DFT results

Cs4BeP2 (R-3m, no. 166), (10-10) surface, film thickness 5.2 Å by PBEsol (remark: doubtful: the gap is so narrow that the bands may be crossed or inverted) => calculated smallest direct gap 0.200 eV
Ba2Y2O5 (C2/m), (010) surface, 6.4 Å film by HSE12 => calculated smallest direct gap 3.511 eV
MgH2OCl2 (Pnma) by HSE12 => calculated smallest direct gap 7.365 eV
Ga3Al2N2Sb3 (Cm, no. 8), (010) surface, film thickness 5.7 Å by vdW-DF3-opt2 => calculated smallest direct gap 0.673 eV
Cs2SnZn2Te4 (C2/m, no. 12), (010) surface, film thickness 9.0 Å by r2SCAN => calculated smallest direct gap 1.378 eV
LiLuTe2 (R-3m, no. 166), (11-20) surface, film thickness 14.7 Å by HSE06 => calculated smallest direct gap 1.813 eV
Mg2ZnO3 (P4/nmm, no. 129), (001) surface, film thickness 12.7 Å by PBEsol+D3(BJ) => calculated smallest direct gap 2.794 eV
BeZnGe2As4 (I-4, no. 82) by HISS => calculated smallest direct gap 1.911 eV
MgCu2SiSe3Te (Cm, no. 8) by HSE06 => calculated smallest direct gap 1.805 eV
Cu2SiS3 (Fdd2, no. 43), (010) surface, film thickness 16.5 Å by HSE12s => calculated smallest direct gap 2.535 eV [observed: bulk Cu2SiS3 (Cc): band gap = 2.56 eV (powder)]
SnZnGe2O6 (C2/c, no. 15), (010) surface, film thickness 10.2 Å by HSE06 => calculated smallest direct gap 3.303 eV
CsK4H5 (C2/m, no. 12), (110) surface, film thickness 11.5 Å by GAM => calculated smallest direct gap 2.130 eV
SrScAgSSe2 (Cmcm), (110) surface, 11.5 Å film by HSE06 => calculated smallest direct gap 2.428 eV
ScAlN2 (P3m1, no. 156), (11-20) surface, film thickness 6.6 Å by HSE12 => calculated smallest direct gap 3.674 eV
InAl4P3Sb2 (R3m, no. 160), (11-20) surface, film thickness 6.2 Å by sX-LDA => calculated smallest direct gap 0.547 eV
Fr2TeS2 (Cmc21, no. 36) by HSE06 => calculated smallest direct gap 2.192 eV
ZnHfN2 (P3m1, no. 156) by r2SCAN => calculated smallest direct gap 2.934 eV
Lu2ZrO5 (Cmcm) by HISS+SOC => calculated smallest direct gap 6.670 eV
CsIBr2 (R-3m), (11-20) surface, 16.1 Å film by HSE06 => calculated smallest direct gap 3.100 eV
YLuO3 (R-3, no. 148), (0001) surface, film thickness 9.9 Å by HISS => calculated smallest direct gap 4.346 eV
La2CoAlO6 (R-3, no. 148), (11-20) surface, film thickness 10.7 Å by HISS => calculated smallest direct gap 4.128 eV
Rb2PdF3Cl (Amm2, no. 38), (110) surface, film thickness 8.9 Å by HISS => calculated smallest direct gap 4.717 eV
CsTlF2 (C2/m, no. 12), (001) surface, film thickness 10.8 Å by HSE06 => calculated smallest direct gap 5.019 eV
Ra2AsI (R-3m, no. 166), (11-20) surface, film thickness 9.8 Å by HISS => calculated smallest direct gap 1.484 eV
Cs2RbAsF6 (Fm-3m), (110) surface, 13.3 Å film by HSE06 => calculated smallest direct gap 5.177 eV
SrCa5Se6 (C2/m, no. 12), (010) surface, film thickness 6.3 Å by HSE06 => calculated smallest direct gap 1.872 eV
AgBSe2 (I-42d, no. 122) by vdW-DF-C09 => calculated smallest direct gap 1.921 eV
CsOsNO3 (Pnma), (010) surface, 10.9 Å film by r2SCAN+D3(BJ)-ATM => calculated smallest direct gap 3.101 eV
GaAl4P4As (Cm) by WC+SOC => calculated smallest direct gap 1.735 eV
MgCuP (F-43m, no. 216), (110) surface, film thickness 10.2 Å by r2SCAN => calculated smallest direct gap 0.595 eV
BaCaPb (P4/nmm, no. 129), (101) surface, film thickness 4.4 Å by r2SCAN => calculated smallest direct gap 0.396 eV
RhAsS (P213, no. 198) by HSEsol => calculated smallest direct gap 2.252 eV